First-principles data

RhAsS (No. 29), evaluated at temperature T = 300 K | r2SCAN meta-GGA | median mean free path of heat-carrying phonons: 130 nm | median group velocity of heat-carrying phonons: 3.4 km s⁻¹ | median lifetime of heat-carrying phonons: 35 ps
NiAs-type manganese(II) selenide | r2SCAN meta-GGA | single-axis rms displacement u_rms (Mn, 0 K): 0.052 angstrom | single-axis rms displacement u_rms (Se, 0 K): 0.042 angstrom
Na8HfSb4 (Fd-3m) | r2SCAN+rVV10 | average volume per atom: 30.4 Å3/atom
orthorhombic silicon(IV) sulfide, CB electrons | r2SCAN + spin-orbit coupling | maximum PF/τ at 300 K: 7.7 ×10¹⁰ W/(m K² s) | maximum PF/τ at 600 K: 19 ×10¹⁰ W/(m K² s) | maximum PF/τ at 900 K: 32 ×10¹⁰ W/(m K² s)
europium dihydride (No. 62) | r2SCAN meta-GGA | pressure coefficient dω/dp of the highest optical phonon: 21.2 cm-1/GPa | γi of the highest-frequency mode: 0.89 | lowest mode gamma of vibrations at 50 cm-1 or higher: 0.49 | bulk modulus of elasticity: 45 GPa [experiment: bulk modulus = 39.9 GPa (powder, compression in helium)]
Ge3As2Se6 (No. 166) | r2SCAN+rVV10 (remark: has imaginary modes; without LO-TO splitting) | highest-frequency Γ mode without LO–TO splitting: 230 1/cm
Ba3GeO (No. 62), CB electrons | r2SCAN + spin-orbit coupling (remark: The undoped crystal's own electrons and holes change the coefficient by 10 μV/K or more up to 10¹⁸ per cm³ at 600 K and up to 10¹⁹ at 900 K, and the second set's often at heavier doping and lower temperature too. Those values hang on the gap, and on giving electrons and holes the same relaxation time. r2SCAN usually makes a gap too narrow. HSE06 gives these bands a gap of 0.57 eV) | (S²σ/τ)_max at T = 300 K subject to abs(S) ≥ 100 μV/K: 3.3 ×10¹⁰ W/(m K² s) | (S²σ/τ)_max at T = 600 K subject to abs(S) ≥ 100 μV/K: 18 ×10¹⁰ W/(m K² s)
ordered Sr3.5Ca0.5RhO6 (No. 155) | r2SCAN meta-GGA | distance between the nearest rhodium and oxygen atoms: 2.04 angstrom | distance between the nearest calcium and oxygen atoms: 2.35 angstrom | distance between the nearest strontium and oxygen atoms: 2.43 angstrom
RbBe2(BO3)F2 (R32) | r2SCAN meta-GGA | wavenumber of the most intense infrared band: 1305 1/cm | maximum IR mode intensity: 2035 km/mol | infrared intensity sum: 5538 km/mol | highest polar longitudinal optical phonon frequency: 1397 1/cm
CaGeSeO6 (No. 149), evaluated at temperature T = 600 K | r2SCAN meta-GGA | phonon thermal conductivity (κph): 6.5 W/(m K) | isotopically pure lattice thermal conductivity: 6.5 W/(m K) | lattice thermal conductivity of a polycrystal with 100 nm grains: 5.1 W/(m K) | lattice contribution to the thermal diffusivity: 2.0 mm²/s | constant-volume volumetric heat capacity ρc_v: 3.22 MJ/(m³ K) | heat-capacity-weighted anharmonic linewidth (% of frequency): 2.1
Ba3InSe4Br (No. 140) | r2SCAN+rVV10 | rms vibrational amplitude of barium in the c direction at 298 K: 0.133 angstrom | Ba RMS displacement ⊥ c at 298 K: 0.118 angstrom | rms vibrational amplitude of indium in the c direction at 298 K: 0.088 angstrom | In RMS displacement ⊥ c at 298 K: 0.110 angstrom | rms vibrational amplitude of selenium in the c direction at 298 K: 0.109 angstrom | Se RMS displacement ⊥ c at 298 K: 0.134 angstrom
Gd3NbO7 (No. 62) | r2SCAN meta-GGA | r.m.s. amplitude of vibration of gadolinium parallel to the a axis at 298 K: 0.068 angstrom | RMS atomic displacement (Gd, b axis, 298 K): 0.068 angstrom | rms vibrational amplitude of gadolinium in the c direction at 298 K: 0.077 angstrom | r.m.s. amplitude of vibration of niobium parallel to the a axis at 298 K: 0.057 angstrom | RMS atomic displacement (Nb, b axis, 298 K): 0.059 angstrom | rms vibrational amplitude of niobium in the c direction at 298 K: 0.071 angstrom
In2SiO5 (No. 58) | r2SCAN meta-GGA | ε∞: 3.15 | ε_ion: 4.19 | index of refraction (n): 1.77 | birefringence δ: 0.039 | sub-bandgap reflectance: 0.078 | electronic polarizability: 11.4 Å³ per formula unit
Y2CrO6 (No. 15) | r2SCAN meta-GGA | mean force-constant self-term for Y: 184 N/m | mean force-constant self-term for Cr: 1017 N/m | mean force-constant self-term for O: 234 N/m
Ca6Sn2NF (Fm-3m) | r2SCAN meta-GGA | wavenumber of the most intense infrared band: 433 1/cm | maximum IR mode intensity: 3075 km/mol | infrared intensity sum: 6687 km/mol | highest polar longitudinal optical phonon frequency: 452 1/cm
Ce2SeF4 (R-3m) | r2SCAN+U | % change in a per 1% change in cell volume: 0.28 | Δc/c0 in percent at a ΔV/V0 of 1%: 0.43
LiP5 (Pna21), holes | r2SCAN + spin-orbit coupling | S at carrier concentration 1e+18 cm⁻³ and T = 600 K: 651 uV/K | S at carrier concentration 1e+19 cm⁻³ and T = 600 K: 453 uV/K | S at carrier concentration 1e+20 cm⁻³ and T = 600 K: 259 uV/K | S at carrier concentration 1e+21 cm⁻³ and T = 600 K: 96 uV/K
Tb2GeB2O8 (No. 60) | r2SCAN meta-GGA | average vibrational frequency of the terbium atoms: 136 1/cm | average vibrational frequency of the germanium atoms: 312 1/cm | average vibrational frequency of the boron atoms: 834 1/cm | average vibrational frequency of the oxygen atoms: 523 1/cm
YCu2InO4 (P-3m1), electrons | HSE06 + spin-orbit coupling | S at carrier concentration 1e+18 cm⁻³ and T = 900 K: -564 uV/K | S at carrier concentration 1e+19 cm⁻³ and T = 900 K: -366 uV/K | S at carrier concentration 1e+20 cm⁻³ and T = 900 K: -175 uV/K
Na2UTe2O10 (No. 12) | r2SCAN meta-GGA | average vibrational frequency of the sodium atoms: 158 1/cm | average vibrational frequency of the uranium atoms: 154 1/cm | average vibrational frequency of the tellurium atoms: 246 1/cm | average vibrational frequency of the oxygen atoms: 438 1/cm
3R-tungsten disulphide | r2SCAN + spin-orbit coupling (remark: The undoped crystal's own electrons and holes change the coefficient by 10 μV/K or more up to 10¹⁸ per cm³ at 900 K, and the second set's often at heavier doping and lower temperature too. Those values hang on the gap, and on giving electrons and holes the same relaxation time. r2SCAN usually makes a gap too narrow. HSE06 gives these bands a gap of 1.45 eV) | intrinsic S at T = 600 K (DOS scattering model): 413 uV/K | intrinsic S at T = 900 K (DOS scattering model): 362 uV/K
Sr2BiScO6 (No. 14) | r2SCAN meta-GGA | average vibrational frequency of the strontium atoms: 130 1/cm | average vibrational frequency of the bismuth atoms: 169 1/cm | average vibrational frequency of the scandium atoms: 283 1/cm | average vibrational frequency of the oxygen atoms: 374 1/cm
cadmium diarsenide (No. 98), evaluated at temperature T = 300 K | r2SCAN+rVV10 | phonon thermal conductivity (κph): 3.6 W/(m K) | isotopically pure lattice thermal conductivity: 3.7 W/(m K) | lattice thermal conductivity of a polycrystal with 100 nm grains: 2.2 W/(m K) | lattice contribution to the thermal diffusivity: 2.3 mm²/s | constant-volume volumetric heat capacity ρc_v: 1.58 MJ/(m³ K) | heat-capacity-weighted anharmonic linewidth (% of frequency): 1.8
RhV3O9 (C2/c), electrons | r2SCAN + spin-orbit coupling (remark: The undoped crystal's own electrons and holes change the coefficient by 10 μV/K or more up to 10¹⁹ per cm³ at 900 K, and the second set's often at heavier doping and lower temperature too. Those values hang on the gap, and on giving electrons and holes the same relaxation time. r2SCAN usually makes a gap too narrow. HSE06 gives these bands a gap of 2.19 eV) | S at carrier concentration 1e+18 cm⁻³ and T = 300 K: -528 uV/K | S at carrier concentration 1e+19 cm⁻³ and T = 300 K: -333 uV/K | S at carrier concentration 1e+20 cm⁻³ and T = 300 K: -159 uV/K | S at carrier concentration 1e+21 cm⁻³ and T = 300 K: -77 uV/K
TlBS3 (No. 14), evaluated at temperature T = 300 K | r2SCAN meta-GGA | phonon frequency below which 50% of the heat is carried: 187 1/cm | phonon frequency below which 90% of the heat is carried: 273 1/cm
La2Hf2O5S2 (I4/mmm), holes | r2SCAN + spin-orbit coupling | S at carrier concentration 1e+18 cm⁻³ and T = 300 K: 510 uV/K | S at carrier concentration 1e+19 cm⁻³ and T = 300 K: 314 uV/K | S at carrier concentration 1e+20 cm⁻³ and T = 300 K: 141 uV/K | S at carrier concentration 1e+21 cm⁻³ and T = 300 K: 48 uV/K
Ge2B2O5 (No. 1) | r2SCAN meta-GGA | ε∞: 3.65 | ε_ion: 6.47 | index of refraction (n): 1.91 | birefringence δ: 0.046 | sub-bandgap reflectance: 0.098 | electronic polarizability: 12.3 Å³ per formula unit
tetragonal Nd2MoO6 (No. 142), evaluated at temperature T = 300 K | r2SCAN meta-GGA | phonon frequency below which 50% of the heat is carried: 74 1/cm | phonon frequency below which 90% of the heat is carried: 434 1/cm
La6Mg23P (Fm-3m) | r2SCAN meta-GGA | resistivity temperature coefficient α at 300 K: 0.36 % per K | 77 K resistivity: 19 μΩ·cm | current-weighted electron mean free path at 300 K: 4.0 nm | transport relaxation time τtr (Drude model, 300 K): 9.4 fs | electronic part of the thermal conductivity at 300 K derived from the electrical resistivity via the W–F law: 6.5 W/(m K) | unscreened plasma energy ħω_pl: 2.2 eV
dicalcium pyrophosphate (No. 12) | r2SCAN meta-GGA | static dielectric constant ε0: 7.2 [experiment: Ca2P2O7 (α, P21/c): static permittivity = 7.8 (ceramic, microwave frequency)]
Cu2SiO3 (Imm2), electrons | r2SCAN + spin-orbit coupling (remark: The undoped crystal's own electrons and holes change the coefficient by 10 μV/K or more up to 10¹⁸ per cm³ at 900 K, and the second set's often at heavier doping and lower temperature too. Those values hang on the gap, and on giving electrons and holes the same relaxation time. r2SCAN usually makes a gap too narrow. HSE06 gives these bands a gap of 2.34 eV) | S at carrier concentration 1e+18 cm⁻³ and T = 300 K: -431 uV/K | S at carrier concentration 1e+19 cm⁻³ and T = 300 K: -238 uV/K | S at carrier concentration 1e+20 cm⁻³ and T = 300 K: -84 uV/K
Ni2MnAl (Fm-3m) | r2SCAN meta-GGA | single-axis rms displacement u_rms (Ni, 298 K): 0.074 angstrom | single-axis rms displacement u_rms (Mn, 298 K): 0.068 angstrom | single-axis rms displacement u_rms (Al, 298 K): 0.072 angstrom